Computed values

crystal  space group  case  observed  functional  calculated Eg [eV]
orthorhombic Sr2V2O7 (strontium pyrovanadate)  Cmcm, #63  at the lattice parameters of Sr2Ta2O7  unstrained Sr2V2O7 (P-1): band gap 2.97 eV (powder, UV-visible absorption edge)  HSE  2.41
orthorhombic In2Se (indium(I) selenide)  Pnnm, #58  external pressure of 4 GPa  -  HSE  0.00